Simulation summary

We ran DFT (PBEsol) on RhPtAl2 (Fm-3m) and found that its atomic volume is 13.7 Å^3/atom.
We ran DFT (PBEsol) on pirquitasite (Ag2ZnSnS4) (I-4) and found that its atomic volume is 22.3 Å^3/atom.
We ran PET-OMAD-S (machine-learned potential) on ordered In0.5Ga0.5N (P3m1) (under uniaxial strain of -1% in the [0001] direction) and found that its atomic volume is 13.4 Å^3/atom.
We ran MACE-MPA-0 (machine-learned potential) on ordered ZrTe0.25S0.75 (Pmm2) and found that its atomic volume is 19.5 Å^3/atom.
When CsHS3 (P21) is calculated with r2SCAN meta-GGA, the atomic volume is 28.2 Å^3/atom.
We ran SevenNet-l3i5 (machine-learned potential) on Na2SnZrSeS3 (Pm) and found that its atomic volume is 23.8 Å^3/atom.
We ran HSE06 hybrid DFT on Sc3HgGa2 (P4/mmm) and found that its atomic volume is 19.7 Å^3/atom.
We ran r2SCAN meta-GGA on KO8 (I4mm) and found that its atomic volume is 15.1 Å^3/atom.
When NaS (Immm) is calculated with DFT (PBEsol), the atomic volume is 23.0 Å^3/atom. Measurements on NaS (R-3m) find a volume of 26.23 Å³/atom (diffraction).
When ZnAsS3 (C2/m) is calculated with PBEsol+D3(BJ), the atomic volume is 19.1 Å^3/atom.
When CdSiN2 (I-42d) is calculated with PET-OMat-S (machine-learned potential), the atomic volume is 12.1 Å^3/atom.
We ran DFT (PBEsol) on Zr2Co (I4/mcm) and found that its atomic volume is 17.6 Å^3/atom. When it is measured, the volume is 18.62 Å³/atom (diffraction).